Simulation summary

crystal; symmetry; system; method; average volume per atom [Å^3/atom]; lab value
post-perovskite magnesium metagermanate; Cmcm; -; DFT-PBEsol; 9.2; MgGeO3 (C2/c): volume 10.88 Å³/atom (293 K, diffraction)
orthorhombic tungsten difluoride dioxide; Pmc2₁; -2% biaxial strain in the (100) plane; rev-vdW-DF2; 18.9; -
trigonal SnSi₄C₅; P3m1; -0.75% biaxial strain in the (0001) plane; DFT-PBEsol; 11.3; -
orthorhombic TiSnBa₂O₆; Pmm2; -; MACE-MPA-0 (machine-learned potential); 14.0; -
Sb2O5; P21/c; +0.8% biaxial strain in the (100) plane; DFT-PBEsol; 11.7; unstrained Sb2O5 (C2/c): volume 11.37 Å³/atom (diffraction)
tetragonal Ta₂TiN₃; I4/mmm; -; PET-MAD-S 1.6 (machine-learned potential); 10.4; -
cubic InNiCu₂; F4̄3m; -; DFT-PBE; 13.9; -
tetragonal PbHfBa₂O₆; P4/mmm; +4.5% uniaxial strain along [100]; SevenNet-l3i5 (machine-learned potential); 16.0; -
Ga5InAs6; P3m1; -; PET-OMat-S (machine-learned potential); 24.8; -
Sn2S3Se; Cm; +1.2% biaxial strain in the (100) plane; PBE+D3(BJ); 23.7; -
Cd3Mg3S5Se; Cm; -; DFT-PBEsol; 24.2; -
tetragonal In₂PAs; P4̄m2; -; DFT (LDA); 25.9; -
trigonal SnGe₂S₃; P3̄m1; -; DFT-PBE; 21.6; -
anhydrite (calcium sulfate); Cmcm; -2.4% biaxial strain in the (001) plane; DFT-r2SCAN; 12.1; unstrained CaSO4 (Cmcm): volume 12.76 Å³/atom (diffraction)
SiCO4; C2221; at 10 GPa; SevenNet-l3i5 (machine-learned potential); 9.2; -
HgZn3S4; Pm; -; Stillinger-Weber (force field); 21.1; -
orthorhombic SnTiSe₄; Cmmm; -; PET-OMat-S (machine-learned potential); 25.8; -
monoclinic Pb₄S₃Se; C2/m; -; DFT-PBE; 27.8; -
In2GaAl2Sb5; Cm; -; PET-MAD-S 1.6 (machine-learned potential); 31.5; -
tetragonal nickel trialuminide; I4/mmm; -; DFT-PBE; 14.3; -
L10 GaTi; -; -; DFT (LDA); 14.6; -
β-silver iodide; P6₃mc; -; SCAN; 35.3; volume 34.03 Å³/atom (diffraction)
trigonal HgCd₅Se₆; P3m1; -; DFT-PBE; 30.4; -
tetragonal niobium arsenide; I4₁md; -; DFT-PBEsol; 17.2; volume 17.39 Å³/atom (diffraction)
monoclinic Mo₇Ti; C2/m; -; DFT (LDA); 15.0; -
trigonal Sn₂ZrBa₃O₉; P3̄m1; -; DFT-PBEsol; 14.3; -
stannite Cu2HgGeS4; I-42m; +2.25% biaxial strain in the (001) plane; DFT-r2SCAN; 20.2; unstrained Cu2HgGeS4 (I-42m): volume 19.84 Å³/atom (diffraction)
rock salt tin telluride; Fm3̄m; +2.25% biaxial strain in the (0001) plane; DFT-PBE; 33.6; unstrained SnTe (Fm-3m): volume 31.55 Å³/atom (diffraction)
Mg2MnFeO6; P4/mmm; -; PET-OMat-S (machine-learned potential); 10.5; -
cubic Ga₃Au; Fm3̄m; -; PET-OMAD-S (machine-learned potential); 17.4; -
hexagonal AlInAg₂O₄; P6̄m2; -; MACE-MPA-0+D3(BJ) (machine-learned potential); 13.0; -
wurtzite CdSe; P63mc; -; Stillinger-Weber (force field); 27.7; volume 28.05 Å³/atom (diffraction)